Computed values

Measurements on unstrained NbTe2 (C2/m) find a volume of 26.20 Å³/atom (diffraction). With GGA-PBEsol, we obtain for distorted 1T-NbTe2 (under uniaxial strain of +2.25% in the [010] direction) a cell volume per atom of 25.5 A^3/atom. Calculations on SnGaIr2Fe4 in P-4m2 with GGA-PBEsol yield a density of states N(E) averaged over approximately EF ± 0.2 eV of 0.558 states/eV per atom, a spin polarisation of the electronic states near the Fermi level of -36.05 %, a G_Hill of 54.38 GPa, a Young's modulus E in the Hill approximation of 150.2 GPa, an elastic constant C11 of 328.1 GPa and an elastic constant C12 of 111.5 GPa.